Calculated properties

TaNb3O8 (C2/m), at p = 5 GPa by LAK -> DOS within ~0.4 eV of EF 0.400 states/eV per atom
weberite-type Y3TaO7 (C2221), biaxial ε∥ = -3%, (001) plane by MACE-MPA-0 (machine-learned potential) -> E_strained − E_unstrained 17.66 meV/atom, direction-averaged in-plane stress σip (positive for tension) -6.679 GPa
Ti2Si3C3Sn2 (R3m) by optB86b-vdW -> DOS within ~0.2 eV of EF 0.462 states/eV per atom
Zn3SeTe2 (P3m1) by PBE -> Debye temperature from elastic constants 231.5 K
MgCd2SeTe2 (P3m1) by PET-OMat-S (machine-learned potential) -> isotropic shear modulus μ (Hill approximation) 13.91 GPa, Hill Young's modulus EH 37.04 GPa, C11 58.96 GPa, C12 27.39 GPa, C13 23.45 GPa, C33 62.40 GPa
TiMo2PtS8 (P3m1) by PBE+D3(BJ) -> a-axis lattice constant 3.228 angstrom, lattice parameter c 23.53 angstrom, ρ 5.406 g/cc, mean nearest-neighbour (NN) spacing 2.407 angstrom, minimum distance from Pt to its nearest neighbors 2.346 angstrom, longest Pt–neighbour distance in the first coordination sphere 2.495 angstrom
CdHg4Te5 (I-4m2), +1.5% biaxial strain in the (100) plane by Stillinger-Weber (force field) -> E_strained − E_unstrained 3.105 meV/atom, direction-averaged in-plane stress σip (positive for tension) 0.977 GPa
EuH2 (Pnma), biaxial ε∥ = +1.5%, (001) plane by SevenNet-l3i5+D3(BJ) (machine-learned potential) -> E_strained − E_unstrained 1.460 meV/atom, direction-averaged in-plane stress σip (positive for tension) 1.188 GPa
CoCu (Cmmm) by PBEsol -> average volume per atom 11.1 Å³/atom
LuLaPCl (R3m), constrained to the LuYPCl lattice by PBEsol -> calculated electronic band gap 0.00 eV
Ge2Ga2Se5 (P-3m1) by LDA -> average volume per atom 21.0 Å³/atom
MoSe2, sheet, on the lattice of MoS2 by AM05 -> electron affinity (EA) 3.74 eV
AgPbAs (P42/mmc) by PBEsol -> C33 41.68 GPa, C44 3.42 GPa
In3NTe3 (P-62m), on the lattice of Sc3NTe3 by PBEsol -> mean nearest-neighbour (NN) spacing 2.461 angstrom, first-shell ⟨d⟩ at the In site 2.108 angstrom
wurtzite CdTe, under biaxial strain of +1% in the (0001) plane, other dimensions fixed by PBE0@PBE -> calculated electronic band gap 2.15 eV [observed: CdTe (P63mc): band gap 1.47 eV (film, UV-Vis absorption)]
TiSiC2 (P3m1), biaxial ε∥ = -2.4%, (0001) plane by PET-OMAD-S (machine-learned potential) -> average volume per atom 11.3 Å³/atom
Heusler LiPd2Ge by r2SCAN (remark: without LO-TO splitting) -> top zone-centre optical mode 394 1/cm
Lu2TaNbO8 (Immm), -1.2% uniaxial strain along [001] by PET-OMAD-S (machine-learned potential) -> E_strained − E_unstrained 0.960 meV/atom, tension-positive uniaxial stress -2.076 GPa
GeS, sheet, -0.8% uniaxial strain in its plane, at right angles to a shortest lattice vector by HSE06@PBE -> calculated direct gap Eg,dir 2.006 eV
PbHgTe2 (R3m), biaxial ε∥ = +1.2%, (0001) plane by r2SCAN+D3(BJ) -> a-axis lattice constant 4.621 angstrom, lattice parameter c 25.14 angstrom, ρ 7.106 g/cc, mean nearest-neighbour (NN) spacing 2.903 angstrom, minimum distance from Hg to its nearest neighbors 2.755 angstrom, longest Hg–neighbour distance in the first coordination sphere 3.066 angstrom
Mo3ReS6Se2 (P3m1), biaxial ε∥ = +4.5%, (0001) plane by PBE+D3(BJ) -> a-axis lattice constant 3.303 angstrom, lattice parameter c 23.89 angstrom, ρ 6.065 g/cc, mean nearest-neighbour (NN) spacing 2.441 angstrom, minimum distance from S to its nearest neighbors 2.381 angstrom, longest S–neighbour distance in the first coordination sphere 2.436 angstrom
FeCoPtNi (Pmm2) by r2SCAN -> DOS within ~0.2 eV of EF 0.817 states/eV per atom, average band velocity magnitude at EF 3.203 10⁵ m/s, spin polarization ratio near the Fermi energy -63.95 %, largest atomic spin magnetic moment 3.031 μ_B
MnB3O6 (Ibam) by PBE+U -> average volume per atom 9.6 Å³/atom
ScGaIn2O6 (R3), [11-20], [0001] shear strain component = +1.8% by PBE -> conduction-band effective mass 0.28 mₑ
HfSSe, sheet by PW91 -> calculated electronic band gap 0.47 eV
CrMn2GaN (P4/mmm), -2% biaxial strain in the (001) plane by PET-OMat-S (machine-learned potential) -> average volume per atom 10.7 Å³/atom
MgZnSiO4 (Imma), +2.4% [010] uniaxial strain by HSE06@PBE -> calculated direct gap Eg,dir 5.017 eV
antifluorite Li2S, biaxial ε∥ = -1%, (001) plane by WC -> average volume per atom 15.3 Å³/atom [observed: unstrained Li2S (Fm-3m): volume 15.62 Å³/atom (diffraction)]
CsLuS2 (R-3m) by PBE0@PBE -> calculated electronic band gap 3.83 eV
MgSiO3 (C2/m), uniaxial strain ∥ [010]: +2.25%, transverse dimensions constant by HSE06@PBE -> calculated electronic band gap 6.03 eV [observed: unstrained MgSiO3 (enstatite, Pbca): band gap 8.8 eV (300 K, normal-incidence specular reflectance)]
zinc-blende InP, biaxial ε∥ = -1.2%, (001) plane by Vashishta (force field) -> lowest optical phonon frequency at Γ (imaginary shown as negative) 327.9 1/cm
Ba2LaNbO6 (C2/m), -2% biaxial strain in the (001) plane by PET-OMAD-S+D3(BJ) (machine-learned potential) -> average volume per atom 15.5 Å³/atom [observed: unstrained Ba2LaNbO6 (C2/m): volume 15.61 Å³/atom (300 K, diffraction)]